First-principles data

At the MACE-MPA-0 (machine-learned potential) level, Mo2Cu (Fm-3m) shows a V/N of 16 A^3/atom.
At the PBE level, InGa5P3As3 (P3m1) (remark: without LO-TO splitting) shows a highest Γ-point phonon frequency of 360 cm⁻¹.
At the PBE+U level, KGdW2O8 (potassium gadolinium tungstate) (C2/c) shows a max. atomic spin moment m_s of 6.840 μB.
According to PBE+D3(BJ), WReS2Se2 (P3m1) has a V/N of 18 A^3/atom.
According to LDA, a 2D slab of Bi2Se2Te has a calculated E_g (direct) of 1.245 eV.
At the r²SCAN level, Ag2CaSiO4 (I-42m) shows a V/N of 13 A^3/atom.
At the PBEsol+D3 level, CdZn3S2Se2 (Cmm2) (+0.8% biaxial strain in the (100) plane) shows an average electron effective mass of 0.13 m_0.
According to PET-OMat-S+D3(BJ) (machine-learned potential), CuTaS3 (Pnma) (-1.2% biaxial strain in the (001) plane) has an energy relative to the unstrained structure of 2.065 meV/atom and an average of the two in-plane principal stresses (tension taken as positive) of -1.489 GPa.
According to PBEsol, HfSi3O8 (C222) has a calculated E_g (direct) of 4.799 eV.
At the PBEsol level, PbCdS2 (P3m1) shows an average electron effective mass of 0.39 m_0.
According to PBE, YSc2N3 (Immm) (at 4 GPa) has a V/N of 12 A^3/atom.
According to PBEsol, CoGe (cobalt monogermanide) (Pnma) has a formation energy per atom of -0.3 eV atom⁻¹.
At the PBEsol level, Ge5SiN8 (F-43m) (-3% biaxial strain in the (001) plane, other dimensions held) shows an average nearest-neighbor distance of 1.841 angstrom, a distance from nitrogen to the closest atom in its first coordination shell of 1.774 angstrom and a longest N bond length in the first coordination shell of 1.999 angstrom.
According to PBE+D3, Zn2SeTe (P3m1) has an average electron effective mass of 0.09 m_0.
At the MACE-MPA-0 (machine-learned potential) level, Al8C3Si3 (Cm) shows a V/N of 15 A^3/atom.
In experiments on LiCoO2 (R-3m), the volume is 8.04 Å³/atom (298 K, diffraction). At the PBEsol level, layered lithium cobalt oxide (R-3m) shows a V/N of 8 A^3/atom.
According to MACE-MPA-0 (machine-learned potential), Mg8S7Se (P3m1) has a formation energy per atom of -1.4 eV atom⁻¹.
When unstrained BN (hexagonal, P63/mmc) is measured, the band gap is 5.97 eV (bulk). According to GFN1-xTB (tight binding), BN (boron nitride) (Fmm2) (-1% uniaxial strain along [001]) has a calculated band gap E_g of 3.8 eV.
At the PBE level, InGa2AlO6 (Cm) (at 3 GPa) shows an average electron effective mass of 0.24 m_0.
According to PBEsol, In3GaP3As (R3m) (+2% biaxial strain in the (0001) plane, other dimensions held) has an average nearest-neighbor distance of 2.516 angstrom, a distance from phosphorus to the closest atom in its first coordination shell of 2.372 angstrom and a longest P bond length in the first coordination shell of 2.568 angstrom.
According to PBEsol, Sr2ZrRuO6 (C2/m) has an average DOS within approximately ±0.2 eV of the Fermi level of 0.275 states/eV per atom, a spin polarisation in the vicinity of the Fermi level of -95.24 % and a max. atomic spin moment m_s of 1.337 μB.
At the PBE level, Pb4S3Se (Cmmm) (-3% biaxial strain in the (001) plane) shows a V/N of 27 A^3/atom.
According to LDA, Sn3PtTe8 (C2/m) has a formation energy per atom of -0.2 eV atom⁻¹.
At the PBEsol level, CdZnSnGeO6 (R3) (+3.6% shear strain between [0001] and [1-100]) shows an energy relative to the unstrained structure of 1.224 meV/atom and a shearing stress (τ) of 0.940 GPa.